WC-type VN by PET-OMat-S (machine-learned potential) -> cell volume per atom 8.6 Å³/atom [experiment: VN (Fm-3m): volume = 8.77 Å³/atom (diffraction)]
Ag1 Mn6 N2 Zn1 (space group P4/mmm, tetragonal), +2.4% axial strain in the [100] direction by GGA-PBEsol -> length of lattice vector c 7.661 Å, calculated density 7.990 g cm⁻³, mean nearest-neighbor separation 2.043 Å, shortest Mn–X distance (X in the first shell) 1.873 Å, largest Mn–ligand distance in the first coordination shell 1.935 Å, mean transverse normal strain -0.647 %